First-principles data

According to rigid-ion Morse (force field), the (001) B1 calcium oxide surface (9.6 Å thick) has an E_surf of 0.81 J/m². Experimentally, CaO (Fm-3m) has a mean surface energy of 1.31 J/m² (298 K, surface enthalpy). According to r2SCAN+rVV10, a neutral Mo-on-Te antisite in Mo2S3Te in P3m1 (24-atom cell, from the pure elements) has an E_f of 3.51 eV. At the vdW-DF-cx level, a freestanding sheet of boron phosphide in P6₃/mmc (3 layers thick) shows an electron affinity χ of 5.16 eV. At the DFT (PBE) level, a neutral Sr-on-Ba antisite (Sr_Ba) in BaSrHfTiO₆ in F4̄3m (40-site supercell, all Δμ = 0 relative to the elemental phases) shows an E_f of -0.07 eV. At the PBE+D3 level, the (010) Hg₂ZnSTe₂ surface in Imm2 (4.4 Å thick) shows an electron affinity χ of 3.39 eV. At the DFT (PBE) level, Mo on a lattice site (Mo_Mn) in manganese in Fm3̄m (x_Mo = 6.25%) (remark: doubtful: the cells may be in different spin or electronic states, so their differences needn't come from the stated change) shows a lattice constant a of 3.569 Å, an average of the 12 shortest interatomic distances from the doping site of 2.577 Å and a change in average atomic volume of 5.211 %. At the HSE06@PBE level, Si on a lattice site (Si_C) in carbon in Fd3̄m (1 of 54 replaced) shows a calculated widest gap in the density of states around EF of 4.896 eV and a calculated HOMO-LUMO gap of 4.896 eV. In the lab, undoped C (diamond, Fd-3m) shows a band gap of 5.33 eV (298 K). According to PET-OMAD-S (machine-learned potential), ZrPtSi in F4̄3m has a cell volume per atom of 18.7 Å³ per atom. In experiments on ZrPtSi (Pnma), the volume is 16.17 Å³/atom (295 K, diffraction). At the DFT (PBE) level, Si substituting for P in InAlPAs in Pmm2 (1 in 8) (remark: doubtful: it includes the strain energy of another functional's geometry) shows a substitution energy of 1.95 eV. At the DFT-LDA level, alpha-gallium oxide in R3̄c shows a lattice constant a of 4.961 Å, a lattice constant c of 13.33 Å, a volumetric mass density of 6.574 g/cm3, an avg. NN distance rNN of 1.916 Å and a mean Ga–neighbor distance (6 nearest neighbors) of 1.987 Å. When it is measured, a = 4.982, c = 13.433 Å (α (corundum)) and the density is 6.44 g/cm³ (corundum, calculated from unit cell). At the DFT (PBEsol) level, Mo₃Al₃Si₂Ge in C2 shows a cell volume per atom of 14.3 Å³ per atom. At the PBE+D3(BJ) level, Ta substituting for Sn (Ta_Sn) in SnSSe in P3̄m1 (doped with 25% tantalum, biaxially strained by -0.8% in the ordered crystal's own (0001) plane) (remark: doubtful: the moment doesn't fit the electron count, so bands are partly filled on this k-mesh) shows a calculated HOMO-LUMO gap of 0.000 eV.